First-principles data

AlGa3P4 (space group P3m1), +5.4% shear strain between [0001] and [1-100] / HSE06 (remark: without LO-TO splitting) / maximum zone-center phonon frequency (no LO-TO splitting): 453 cm-1
Cs<sub>2</sub>Al<sub>2</sub>P<sub>2</sub>S (space group C2/m, #12), (001) biaxial strain, ε = +1% / r²SCAN (remark: without LO-TO splitting) / maximum zone-center phonon frequency (no LO-TO splitting): 427 cm-1
HfTa<sub>2</sub>Nb<sub>3</sub>C<sub>6</sub> (space group P4/mmm, #123) / GGA-PBEsol (remark: without LO-TO splitting) / maximum zone-center phonon frequency (no LO-TO splitting): 643 cm-1
ordered Cs<sub>0.75</sub>K<sub>0.25</sub>LiO (space group P1, #1) / GGA-PBEsol (remark: without LO-TO splitting) / maximum zone-center phonon frequency (no LO-TO splitting): 813 cm-1
ordered Sc<sub>0.2</sub>In<sub>0.6</sub>Al<sub>0.2</sub>N (space group R3m, #160), uniaxially strained by +3% along [1-100], zero transverse strain / GGA-PBEsol (remark: without LO-TO splitting) / maximum zone-center phonon frequency (no LO-TO splitting): 703 cm-1
CaAl<sub>2</sub>O<sub>4</sub> (space group P2<sub>1</sub>/m, #11), (001) biaxial strain, ε = +0.8% / SevenNet-0 (machine-learned potential) (remark: without LO-TO splitting) / maximum zone-center phonon frequency (no LO-TO splitting): 674 cm-1
CaO<sub>3</sub> (space group Aea2, #41) / SevenNet-0 (machine-learned potential) (remark: without LO-TO splitting) / maximum zone-center phonon frequency (no LO-TO splitting): 806 cm-1
CaWSe4 (space group I41/a) / PET-MAD-S 1.6 (machine-learned potential) (remark: without LO-TO splitting) / maximum zone-center phonon frequency (no LO-TO splitting): 316 cm-1
Mg3Y2Lu (space group P4/mmm) / GGA-PBEsol (remark: without LO-TO splitting) / maximum zone-center phonon frequency (no LO-TO splitting): 228 cm-1
ScSn<sub>3</sub>C<sub>3</sub>N (space group Pm, #6) / GGA-PBEsol (remark: without LO-TO splitting) / maximum zone-center phonon frequency (no LO-TO splitting): 644 cm-1
HfPbSi<sub>2</sub>CGe<sub>3</sub> (space group Cm, #8) / MACE-MPA-0 (machine-learned potential) (remark: without LO-TO splitting) / maximum zone-center phonon frequency (no LO-TO splitting): 626 cm-1
ordered Ga<sub>0.5</sub>Al<sub>0.5</sub>BN<sub>2</sub> (space group R3m, #160) / PET-OMAD-S (machine-learned potential) (remark: without LO-TO splitting) / maximum zone-center phonon frequency (no LO-TO splitting): 1147 cm-1
ordered Al<sub>1.5</sub>Ga<sub>0.5</sub>NAs (space group Cmm2, #35) / GGA-PBEsol (remark: without LO-TO splitting) / maximum zone-center phonon frequency (no LO-TO splitting): 557 cm-1
AuAlTe<sub>2</sub> (space group I-42d, #122) / r²SCAN (remark: without LO-TO splitting) / maximum zone-center phonon frequency (no LO-TO splitting): 310 cm-1
Pd<sub>3</sub>TeS<sub>3</sub>Se<sub>2</sub> (space group P3m1, #156), in the Pt<sub>3</sub>TeS<sub>3</sub>Se<sub>2</sub> lattice / r2SCAN+D3(BJ) (remark: without LO-TO splitting) / maximum zone-center phonon frequency (no LO-TO splitting): 289 cm-1
ordered CdS<sub>0.2</sub>Se<sub>0.6</sub>Te<sub>0.2</sub> (space group R3m, #160), uniaxially strained by +2.4% along [11-20], zero transverse strain / GGA-PBEsol (remark: without LO-TO splitting) / maximum zone-center phonon frequency (no LO-TO splitting): 266 cm-1
InFBrI (space group R3m) / HSE06+D3 (remark: without LO-TO splitting) / maximum zone-center phonon frequency (no LO-TO splitting): 267 cm-1
ZrAuAg<sub>4</sub> (space group P6/mmm, #191) / SevenNet-l3i5 (machine-learned potential) (remark: without LO-TO splitting) / maximum zone-center phonon frequency (no LO-TO splitting): 158 cm-1
Ru2O3 (space group Immm) / SevenNet-l3i5 (machine-learned potential) (remark: without LO-TO splitting) / maximum zone-center phonon frequency (no LO-TO splitting): 719 cm-1
ordered BeSe<sub>0.5</sub>Te<sub>0.5</sub> (space group I-42d, #122), (100) biaxial strain, ε = +1.5% / GGA-PBEsol (remark: without LO-TO splitting) / maximum zone-center phonon frequency (no LO-TO splitting): 562 cm-1
YGa<sub>2</sub>AlN<sub>4</sub> (space group Pmm2, #25), in the ScGa<sub>2</sub>AlN<sub>4</sub> lattice / GGA-PBEsol (remark: without LO-TO splitting) / maximum zone-center phonon frequency (no LO-TO splitting): 777 cm-1
In<sub>3</sub>As<sub>2</sub>Sb (space group Cmc2<sub>1</sub>, #36) / PET-OMAD-S (machine-learned potential) (remark: without LO-TO splitting) / maximum zone-center phonon frequency (no LO-TO splitting): 212 cm-1
AlIn3N2PAs (space group P1) / r²SCAN (remark: without LO-TO splitting) / maximum zone-center phonon frequency (no LO-TO splitting): 649 cm-1
Cd4ZnO5 (space group I4) / GGA-PBEsol (remark: without LO-TO splitting) / maximum zone-center phonon frequency (no LO-TO splitting): 426 cm-1
HP-Bi<sub>2</sub>O<sub>3</sub> (space group P31c, #159) / PET-OMat-S+D3(BJ) (machine-learned potential) (remark: without LO-TO splitting) / maximum zone-center phonon frequency (no LO-TO splitting): 546 cm-1
Ga2B4As3Sb3 (space group P3m1), -1% biaxial strain in the (0001) plane / r²SCAN (remark: without LO-TO splitting) / maximum zone-center phonon frequency (no LO-TO splitting): 659 cm-1
Li<sub>3</sub>VO<sub>4</sub> (space group I-42m, #121) / GGA-PBEsol (remark: without LO-TO splitting) / maximum zone-center phonon frequency (no LO-TO splitting): 824 cm-1; vs experimental value: Li3VO4 (Pmn21): highest zone-centre phonon 884 cm⁻¹ (powder, infrared absorption)
Mo2Co3Ni (space group P-6m2) / HSE06 (remark: doubtful; without LO-TO splitting) / maximum zone-center phonon frequency (no LO-TO splitting): 420 cm-1
NbCoCuAl (space group F-43m, #216) / GGA-PBEsol (remark: without LO-TO splitting) / maximum zone-center phonon frequency (no LO-TO splitting): 305 cm-1
NbVW<sub>2</sub> (space group P4/mmm, #123) / optPBE-vdW (remark: without LO-TO splitting) / maximum zone-center phonon frequency (no LO-TO splitting): 310 cm-1
Y<sub>3</sub>CuAl<sub>3</sub>Sn<sub>2</sub> (space group P-62m, #189) / GGA-PBEsol (remark: without LO-TO splitting) / maximum zone-center phonon frequency (no LO-TO splitting): 301 cm-1
YCoC<sub>2</sub> (space group Amm2, #38) / r²SCAN (remark: without LO-TO splitting) / maximum zone-center phonon frequency (no LO-TO splitting): 1330 cm-1